filled skutterudite Fe$_{4}$CeP$_{12}$ | B3LYP | lattice parameter a: 7.875 Å; vs experimental value: a = 7.791 Å (single crystal, 300 K, synchrotron X-ray azimuthal scan)
full-Heusler FeCo$_{2}$Ge | HSE06 hybrid DFT | lattice parameter a: 5.718 Å; vs experimental value: a = 5.738 Å
CrF$_{3}$ in R$\bar{3}$c, rhombohedral | SCAN (remark: in its own antiferromagnetic order) | net magnetization: 0.00 Bohr magnetons per atom
CoCO$_{3}$ in R$\bar{3}$c, rhombohedral | revPBE | stiffness matrix element C33: 131 GPa | stiffness matrix element C44: 36.6 GPa | stiffness matrix element C66: 52.3 GPa
monoclinic GaTe in C2/m, monoclinic | SCAN | theoretical minimum vertical gap between the valence and conduction bands: 1.32 eV; vs experimental value: band gap = 1.8 eV (monoclinic, direct)
La$_{3}$Te$_{4}$ in I$\bar{4}$3d, cubic | DFT-LDA | atomic volume: 30.1 Å³ per atom; vs experimental value: volume = 31.88 Å³/atom (diffraction)
TbN in Fm-3m | PBE0 | B$_{0}$: 171 GPa; vs experimental value: bulk modulus = 176 GPa (high-pressure X-ray powder diffraction to 43 GPa)
A15 Nb$_{3}$Ge | optB88-vdW | net magnetization: 0.00 Bohr magnetons per atom
VCu$_{2}$RbS$_{4}$ in Ama2, orthorhombic | PBE+D3 | lattice parameter a: 7.263 Å | unit-cell edge length b: 17.996 Å | c-axis length: 5.354 Å; vs experimental value: a = 7.382, b = 18.187, c = 5.413 Å (293 K, diffraction, on the paper's own axes)
Bi$_{12}$GeO$_{20}$ in I23, cubic | HSE06 hybrid DFT | stiffness matrix element C33: 119 GPa | stiffness matrix element C44: 20.9 GPa | stiffness matrix element C66: 20.9 GPa; vs experimental value: C44 = 25.5 GPa (single crystal, 300 K)
Co2VGa in Fm-3m | HSE06 hybrid DFT | formation energy: -0.30 eV atom⁻¹; vs experimental value: formation enthalpy = -113 kJ/mol (at 298 K, by direct synthesis calorimetry)
Tl2Hg3Te4 in C2/c | optB86b-vdW | formation energy: -0.16 eV atom⁻¹